Formula	Symmetry	Method	Remark	Volume per atom [A^3/atom]	experiment
MnNi	P-6m2, #187	PET-OMAD-S (machine-learned potential)	not the ground state	10	MnNi (P4/mmm): volume = 11.89 Å³/atom (diffraction)
rock salt GaTe	-	LDA	-	24	GaTe (C2/m): volume = 29.94 Å³/atom (diffraction)